{"formula": "LiOH", "sg": "R3m, rhombohedral", "xc": "PBE+D3", "mean atomic volume [A^3/atom]": 8, "experiment": "LiOH (P4/nmm): volume = 9.08 Å³/atom (diffraction)"}
{"formula": "InGaCu₂O₄", "sg": "P3̄m1, trigonal", "xc": "PBEsol", "bulk modulus [GPa]": 146}
{"formula": "BiAuBa", "sg": "P6₃/mmc, hexagonal", "case": "in the BaAgBi lattice", "xc": "MACE-MPA-0 (machine-learned potential)", "C44 [GPa]": 20.02, "Hill-averaged Poisson ratio": 0.270, "vL (polycrystal) [km s⁻¹]": 2.545, "polycrystalline transverse sound velocity [km s⁻¹]": 1.428, "Debye temperature (elastic) [K]": 146.6}
{"formula": "Pb₄S₂SeTe", "sg": "Pmm2, orthorhombic", "xc": "rev-vdW-DF2", "mean atomic volume [A^3/atom]": 29}
{"formula": "InGaN₂", "sg": "Cm, monoclinic", "xc": "PET-OMAD-S (machine-learned potential)", "mean atomic volume [A^3/atom]": 13}
{"formula": "Pb2HfTiO6", "sg": "P4mm", "xc": "PBE", "reciprocal of the direction-averaged inverse hole effective mass [m0]": 0.560, "Voigt–Reuss–Hill shear modulus [GPa]": 44.20, "Young's modulus E in the Hill approximation [GPa]": 115.6, "energy difference ΔE with respect to the Pmm2 phase [meV/atom]": -5.66, "Hill-averaged Poisson ratio": 0.308}
{"formula": "CSi3O8", "sg": "C2/m", "xc": "SCAN", "electron effective mass m* [m0]": 0.73}
{"formula": "TiNiCuZn", "sg": "P4mm", "xc": "PBE", "ΔEf [eV per atom]": -0.2}
{"formula": "Al₂LuLaO₆", "sg": "Pmma, orthorhombic", "case": "-3.6% (010) biaxial strain", "xc": "PBE+D3(BJ)", "electron effective mass m* [m0]": 0.63}
{"formula": "Al₂GaInO₆", "sg": "Cm, monoclinic", "case": "+1.5% (010) biaxial strain", "xc": "PBEsol", "maximum distance from Ga to its first-shell neighbors [angstrom]": 1.885, "strain perpendicular to the (010) plane [%]": -0.840}
{"formula": "CdTe₅", "sg": "Pmna, orthorhombic", "case": "uniaxial strain ε = +1% along [010]", "xc": "revPBE+D3(BJ)", "electronic density of states near the Fermi level (within about 0.4 eV) [states/eV per atom]": 0.510}
{"formula": "V₂Nb₄C₃N₃", "sg": "P3m1, trigonal", "case": "+1% (112̄0) biaxial strain", "xc": "PBEsol", "electronic density of states near the Fermi level (within about 0.4 eV) [states/eV per atom]": 0.518, "energy difference ΔE with respect to the unstrained lattice [meV/atom]": 3.496, "average in-plane stress (σxx + σyy)/2 (tensile > 0) [GPa]": 5.324}